[r²SCAN+D3(BJ)] Ga7N2P3As2 (P1), neutral N self-interstitial (N_i), 28-atom cell: net spin moment of the cell = 1 μB, largest spin moment on one atom = 0.159 μB
[r²SCAN] DyCuOSe (P4/nmm), (100) surface, 3.8 Å film (remark: not the ground state): density of states within about 0.2 eV of the Fermi level = 0.614 states/eV per atom, spin polarisation near the Fermi level = -82.02 %, largest spin moment on one atom = 4.788 μB
[r²SCAN+D3(BJ)-ATM] TaMo2S6 (Cm), 2D sheet, 1 layer: density of states within about 0.2 eV of the Fermi level = 0.279 states/eV per atom
[vdW-DF-cx] CrBr2 (P42/mnm), (001) surface, 9.4 Å film: net magnetic moment = 1.33 μB/atom
[SCAN+rVV10] Mg4ZnCd3Te8 (C2): hole mass (harmonic mean over directions) = 0.329 m_e
[r²SCAN+SOC] BaAgAl3 (I4mm), neutral Ba monovacancy (V_Ba), 25-atom cell, from the pure elements: formation energy = 3.42 eV
[LDA] PbSnTe2 (Amm2), 2D sheet, 1 layer: mean electron effective mass = 0.10 m_e
[GGA-PBEsol] Ag2PO4 (I4/mmm), neutral O monovacancy (V_O), 28-atom cell, from the pure elements: formation energy = 2.32 eV
[optPBE-vdW] SrCu2Al3 (Cmcm), neutral Cu self-interstitial (Cu_i), 24-atom cell: density of states within about 0.4 eV of the Fermi level = 0.241 states/eV per atom
[rev-vdW-DF2+U] BaCaCuBiO5 (P4mm), La replacing Ca (La_Ca), 1 in 4: density of states within about 0.4 eV of the Fermi level = 0.278 states/eV per atom, spin polarisation near the Fermi level = 4.47 %, net spin moment of the cell = 0.116 μB, largest spin moment on one atom = 0.071 μB
[r²SCAN+D3(BJ)-ATM] MgCd3S2Se2 (R3m), (11-20) surface, 8.4 Å film (remark: doubtful: it includes the strain energy of another functional's geometry): surface energy = 0.51 J/m2
[MGGAC] Y2NiIn (P4/mmm), (110) surface, 12.0 Å film: work function = 3.46 eV
[PBEsol+SOC] Cr2FeAl (F-43m), (110) surface, 4.0 Å film (remark: doubtful): density of states within about 0.2 eV of the Fermi level = 0.934 states/eV per atom, largest spin moment on one atom = 2.236 μB, largest orbital moment on one atom, in size = 0.040 μB
[MS-PBEl] Ga3BN2As2 (P1) (remark: doubtful: the average over energy may be far from the value at the Fermi level itself, and can even change the other way): density of states within about 0.4 eV of the Fermi level = 0.058 states/eV per atom
[GGA-PBEsol] Zn2SnGeO6 (R3): longitudinal speed of sound in a polycrystal = 6.976 km/s, transverse speed of sound in a polycrystal = 3.694 km/s, elastic Debye temperature = 563.0 K
[PET-OMat-S (machine-learned potential)] CoPt2Cu (P4/mmm): volume = 13.7 Å³/atom
[r²SCAN] Sc5Ag4Al (P4/mmm): lattice constant a = 3.409 Å, lattice constant c = 17.07 Å
[r²SCAN] Ga7P3As4 (R3m): calculated widest gap near the Fermi level = 1.283 eV, calculated gap between filled and empty levels = 1.283 eV
[rVV10] Hf2Ti2SnS10 (C2/m): formation energy = -1.32 eV/atom
[GGA-PBEsol] Sc4Ge2O (I4/mmm): formation energy = -1.46 eV/atom
[GW (G0W0@PBEsol)] hexagonal LaH3O3, (0001) surface, 9.5 Å film (remark: doubtful): calculated smallest direct gap = 6.374 eV
[HSE] BaAgBiS3 (P2_1/m), (010) surface, 8.2 Å film: ionization energy = 5.28 eV
[HSE] delafossite CuGaO2 (R-3m), Au substituting for Ga, 14.3% Au: calculated widest gap near the Fermi level = 1.749 eV, calculated gap between filled and empty levels = 1.749 eV, net spin moment of the cell = 2 μB, largest spin moment on one atom = 0.919 μB; vs experimental value: undoped CuGaO2 (R-3m): band gap 2.55 eV (powder, optical absorption)
[r²SCAN+SOC] Ti2Mo2S5Te3 (P3m1): density of states within about 0.4 eV of the Fermi level = 0.406 states/eV per atom